GaAlN₂ in Pmn2₁ by r2SCAN meta-GGA → average volume per atom 10.9 Å^3/atom
Au₂IrRu in I4̄m2 by r2SCAN meta-GGA → density ρ 18.41 g cm⁻³, mean nearest-neighbour (NN) spacing 2.798 Å, cell length a 3.957 Å, lattice parameter c 7.915 Å, average distance from the Ir site to its 12 nearest neighbors 2.798 Å
Ba2Al3Ge in P-6m2 by DFT (PBEsol) → average volume per atom 29.0 Å^3/atom
CaAl₂S₄ (calcium thioaluminate) in I422 by DFT (PBEsol) (remark: without LO-TO splitting) → highest Γ-point phonon frequency 510 cm-1
Y₂SH₄ in R3̄m by r2SCAN meta-GGA → frequency of the lowest Γ-point optical mode (negative values denote imaginary frequencies) 113.5 cm-1, average electronic part of the relative permittivity 6.986, long-wavelength index of refraction (isotropic average) 2.643
Al₂GaP₃ in I4̄m2 by SOGGA11-X (remark: doubtful: the pseudopotential, basis or grid may have caused an error) → calculated electronic band gap 4.04 eV
InCu2Sn4 in R-3m, -1% biaxial strain in the (11-20) plane by HSE12 → average volume per atom 22.9 Å^3/atom
Al₂NbHf₃C₂ in P3m1 by HSE06 hybrid DFT → average volume per atom 16.0 Å^3/atom
Zn₄Pd₃NiAs₄ in P4̄3m by HSEsol → calculated electronic band gap 0.00 eV
Al₆GaBN₈ in P4̄m2 by DFT (PBEsol) → calculated electronic band gap 3.10 eV
GeHf₂SiSb₂ in P4̄m2 by DFT (PBEsol) → resistivity ρ at 300 K 19.1 micro-ohm cm
AuPtAg₁₀ in Fmmm, (100) in-plane biaxial strain of +1.5% by EAM (force field) → average volume per atom 16.9 Å^3/atom
CdPdY₂ in P4/mmm by DFT-LDA → D(E) averaged from about 0.2 eV below to about 0.2 eV above EF 0.620 states/eV per atom, average band velocity magnitude at EF 4.641 10⁵ m/s
Mn₄C₅ in I4/m by HSE06 hybrid DFT → net spin moment 0.91 μB per atom
GaPd₂LaMg in I4̄m2 by DFT (PBEsol) → resistivity ρ at 300 K 28.5 micro-ohm cm
Al₄AsBi₃ in Pmm2 by r2SCAN meta-GGA → ΔHf -0.13 eV atom⁻¹
Zr₄Hf in Immm, (010) biaxial strain, ε∥ = +2%, ε⊥ = 0 by DFT (PBEsol) → frequency of the lowest Γ-point optical mode (negative values denote imaginary frequencies) 70.67 cm-1
SrO in P42/mnm by B3LYP → calculated direct gap Eg,dir 4.043 eV [experiment: SrO (NaCl structure, Fm-3m): smallest direct gap = 5.79 eV (2 K, at X)]
WPb₂CaO₆ in C2/m by OFR2 → ΔHf -2.07 eV atom⁻¹
CaB₂Se₄ in Cccm by r2SCAN meta-GGA → density ρ 4.246 g cm⁻³, mean nearest-neighbour (NN) spacing 2.213 Å, cell length a 5.515 Å, unit-cell edge length b 10.33 Å, lattice parameter c 10.36 Å, average distance from the Se site to its 2 nearest neighbors 2.073 Å
wurtzite gallium phosphide in P6₃mc, (101̄0) in-plane biaxial strain of -0.75% by DFT-LDA → calculated electronic band gap 1.19 eV [experiment: GaP (wurtzite, P63mc): band gap = 2.13 eV (nanostructure, 4 K)]
Hf₃ScN₄ in Cmmm by DFT (PBEsol) → resistivity ρ at 300 K 11.9 micro-ohm cm
Mg2Pb2SSe3 in P3m1 by DFT (PBEsol) → ΔHf -0.74 eV atom⁻¹
chalcopyrite silver gallium selenide, uniaxial ε_[110] = +2.4%, ε⊥ = 0 by evGW0@r²SCAN → calculated direct gap Eg,dir 1.323 eV [experiment: unstrained AgGaSe2 (I-42d): band gap = 1.8 eV (powder, optical band gap)]